DFT results

I2MoP2W (space group P-6m2); rev-vdW-DF2; density of states within about 0.2 eV of the Fermi energy: 0.793 states/eV per atom
AuBiCuSb (space group P3m1); r²SCAN; density of states within about 0.2 eV of the Fermi energy: 0.388 states/eV per atom
cadmium tin phosphide (CdSnP2) (space group R3m), under uniaxial strain of +0.75% in the [0001] direction; PBEsol; density of states within about 0.2 eV of the Fermi energy: 0.143 states/eV per atom; strain energy per atom: 0.367 meV per atom; longitudinal stress in uniaxial tension (+) or compression (−): 0.665 GPa
TiW (space group Cmmm), +0.8% (010) biaxial strain; PBE+SOC; density of states within about 0.2 eV of the Fermi energy: 1.401 states/eV per atom; Fermi-surface average of v_F: 3.754 10⁵ m/s
Hf4ZrC5 (space group I4/mmm); WC; density of states within about 0.2 eV of the Fermi energy: 0.137 states/eV per atom
Ca3Sr (space group Pm-3m); PBEsol (remark: doubtful); density of states within about 0.2 eV of the Fermi energy: 1.245 states/eV per atom; Fermi-surface average of v_F: 3.004 10⁵ m/s
rock-salt hafnium nitride (space group Fm-3m); r²SCAN; density of states within about 0.2 eV of the Fermi energy: 0.294 states/eV per atom; Fermi-surface average of v_F: 11.20 10⁵ m/s
STeTi, 2D slab, uniaxially strained in-plane by -0.75%, normal to a shortest lattice vector; rSCAN; density of states within about 0.2 eV of the Fermi energy: 0.267 states/eV per atom
Re2S2SeTe (space group P3m1); PBE+D3(BJ); density of states within about 0.2 eV of the Fermi energy: 0.728 states/eV per atom
Bi5Pb (space group P-62m), at a pressure of 4.5 GPa; r²SCAN (remark: doubtful); density of states within about 0.2 eV of the Fermi energy: 0.512 states/eV per atom
Al2NbTi (space group Fm-3m); r2SCAN+rVV10; density of states within about 0.2 eV of the Fermi energy: 0.854 states/eV per atom; Fermi-surface average of v_F: 3.673 10⁵ m/s
CNb2O2, 2D slab, ε_biax = -2% in plane; r²SCAN; density of states within about 0.2 eV of the Fermi energy: 0.196 states/eV per atom; strain energy per atom: 17.95 meV per atom; mean normal membrane stress (tension positive): -8.639 N/m
C4NbTa3 (space group C2/m), (001) plane strained biaxially by +3%, remaining dimensions unchanged; WC; density of states within about 0.2 eV of the Fermi energy: 0.365 states/eV per atom
L10 FeNi, +1.5% uniaxial deformation along [100], cell otherwise fixed; PBEsol; density of states within about 0.2 eV of the Fermi energy: 0.650 states/eV per atom; Fermi-surface average of v_F: 4.547 10⁵ m/s; spin polarization near the Fermi level: -36.38 %; highest spin magnetic moment among all atomic sites: 2.565 Bohr magnetons; vs lab value: unstrained FeNi (alloy, Fm-3m): ordered moment 2.6 μB (for Fe, neutron diffuse scattering)
GeSiTi2 (space group Pmmm); AM05; density of states within about 0.2 eV of the Fermi energy: 0.591 states/eV per atom
Ta3Si5 (space group P4/mmm), on the lattice of Ta3Ge5; PBEsol; density of states within about 0.2 eV of the Fermi energy: 0.786 states/eV per atom
Mo2S3Se, 2D slab, keeping the Ge2S3Se lattice; PBEsol; density of states within about 0.2 eV of the Fermi energy: 0.396 states/eV per atom
Hg3Li (space group P63/mmc); LDA (remark: doubtful: it relaxed to a cell whose proportions differ from the given one's by over 8%); density of states within about 0.2 eV of the Fermi energy: 0.255 states/eV per atom
hafnium ditelluride (HfTe2) (space group P-3m1), at a pressure of 6 GPa; PBE+D3(BJ); density of states within about 0.2 eV of the Fermi energy: 0.328 states/eV per atom; Fermi-surface average of v_F: 6.431 10⁵ m/s; ħω_p (directional average): 4.009 eV; in-plane Drude plasma frequency: 4.552 eV; c-axis Drude plasma frequency: 2.604 eV; direction-averaged resistivity scaling figure of merit (ρ_0λ): 21.63 10⁻¹⁶ Ω m²
Ni2GeSi (space group Pmn21), -1% uniaxial strain along [100]; r²SCAN; density of states within about 0.2 eV of the Fermi energy: 0.265 states/eV per atom
hcp cobalt, +1.6% (0001) biaxial strain; PW91; density of states within about 0.2 eV of the Fermi energy: 0.906 states/eV per atom; spin polarization near the Fermi level: -64.62 %; highest spin magnetic moment among all atomic sites: 1.569 Bohr magnetons; avg. in-plane stress (+ = tension): 6.924 GPa; vs lab value: unstrained Co (P63/mmc): ordered moment 1.72 μB (for Co, 0 K, neutron diffraction)
Se (space group C2/m); PBE+D3(BJ) (remark: doubtful); density of states within about 0.2 eV of the Fermi energy: 0.154 states/eV per atom; Fermi-surface average of v_F: 5.707 10⁵ m/s
PtCu5Al2 (space group R-3m); TPSS; density of states within about 0.2 eV of the Fermi energy: 0.269 states/eV per atom
Heusler Cu2InLu (space group Fm-3m), at a pressure of 10 GPa; PBEsol; density of states within about 0.2 eV of the Fermi energy: 0.324 states/eV per atom; Fermi-surface average of v_F: 7.021 10⁵ m/s